First-principles data

* barium gallium germanide Ba₄Ga₈Ge₁₅ (I4̄2m): DFT-r2SCAN average volume per atom 22.9 Å3/atom
* lithium thallium gallium oxide Li₃TlGa₂O₆ (Pc): r²SCAN+rVV10 average volume per atom 11.4 Å3/atom
* sodium niobium fluoride NaNbF₆ (R3̄): optB86b-vdW average volume per atom 14.5 Å3/atom
* K3Nb14Bi4 (P4/mmm), no spin: r²SCAN+rVV10 average volume per atom 27.5 Å3/atom
* cesium gold tin telluride CsAuSn₁₅Te₁₅ (P1): r²SCAN+rVV10 average volume per atom 32.3 Å3/atom
* potassium gallium germanide KGa₂Ge (P4/nmm): r²SCAN+rVV10 average volume per atom 22.8 Å3/atom
* Sr2Lu4Si9CN16 (Cm), no spin: DFT-r2SCAN average volume per atom 12.3 Å3/atom
* gillespite I (BaFeSi₄O₁₀): r²SCAN+U average volume per atom 14.4 Å3/atom [expt.: volume 14.19 Å³/atom (diffraction)]
* Mg₄TeSe₃ (I4̄2m): r²SCAN+rVV10 average volume per atom 27.7 Å3/atom
* ZnBeGe₂N₄ (Pc): DFT-r2SCAN average volume per atom 10.2 Å3/atom
* pyrite PtP₂: DFT-r2SCAN average volume per atom 15.6 Å3/atom [expt.: volume 15.40 Å³/atom (diffraction)]
* intermetallic Y₂Ni₃Ga (R3̄m): DFT-r2SCAN average volume per atom 16.1 Å3/atom
* KZr₄Cu₂Si₄P₂Se₂F (I4/mmm): r²SCAN+rVV10 average volume per atom 18.1 Å3/atom
* copper nickel germanide Cu₂NiGe (Pmmn): r²SCAN+rVV10 average volume per atom 11.7 Å3/atom
* Cu2Nb2Se3S (P212121): r²SCAN+rVV10 average volume per atom 18.0 Å3/atom
* calcium magnesium telluride CaMgTe₂ (R3̄m): r²SCAN+rVV10 average volume per atom 28.9 Å3/atom
* C40 TaSi2 (P6222): DFT-r2SCAN average volume per atom 14.4 Å3/atom [expt.: volume 14.47 Å³/atom (diffraction)]
* intermetallic TiTa₁₅Pt₁₆Ga₁₆ (I4̄3m): DFT-PBEsol average volume per atom 17.9 Å3/atom
* AlCrSbO₆ (P4₂nm): r²SCAN+U average volume per atom 9.9 Å3/atom
* Fe2TiO4 (C2/m): r²SCAN+U average volume per atom 11.1 Å3/atom [expt.: Fe2TiO4 (Fd-3m): volume 11.14 Å³/atom (diffraction)]
* Ca₃SbO (Pm3̄m): DFT-r2SCAN average volume per atom 21.9 Å3/atom
* indium selenide In₂Se₃ (P3̄m1): r²SCAN+rVV10 average volume per atom 25.9 Å3/atom [expt.: In2Se3 (R-3m): volume 27.85 Å³/atom (diffraction)]
* lithium magnesium chloride LiMgCl₃ (R3c): r²SCAN+rVV10 average volume per atom 19.4 Å3/atom
* barium actinium nickel sulfide BaAc₄NiS₄ (Pmmn): DFT-r2SCAN average volume per atom 28.8 Å3/atom
* magnesium zinc titanium oxide MgZn₅Ti₁₂O₃₀ (P1): DFT-r2SCAN average volume per atom 11.4 Å3/atom
* lithium magnesium zinc nitride Li₁₀Mg₃Zn₇N₁₀ (C222): DFT-r2SCAN average volume per atom 9.7 Å3/atom
* BeSiAs2 (Pna21): r²SCANh average volume per atom 18.9 Å3/atom
* NaBS2 (I-42d): DFT-r2SCAN average volume per atom 16.5 Å3/atom [expt.: NaBS2 (R-3c): volume 20.65 Å³/atom (diffraction)]
* RaZn₇Sc₁₅GaO₃₂ (Cm): r²SCANh average volume per atom 12.1 Å3/atom
* RbLaTa2O7 (P4/mmm): DFT-HSE06 average volume per atom 15.4 Å3/atom
* Ag₂BeSiSe₄ (Pc): r²SCAN+rVV10 average volume per atom 22.1 Å3/atom
* TaGaSb (P4/nmm): DFT-PBEsol average volume per atom 18.7 Å3/atom